Calculated properties

We ran non-SCC DFTB (tight binding) on alpha-quartz SiO<sub>2</sub> (P3<sub>2</sub>21) and found that its average volume per atom is 12.3 Å^3/atom. When SiO2 (P3221) is measured, the volume is 12.56 Å³/atom (diffraction).